First-principles data

As measured, GaAl2N3 (alloy, P63mc) has a band gap of 4.87 eV (film, optical transmittance and reflectance).
Task: estimate the hybrid DFT (HSE06) result for GaAl$_2$N$_3$ (#58).
Answer: computed smallest valence-to-conduction band separation at the same k-point 4.65 eV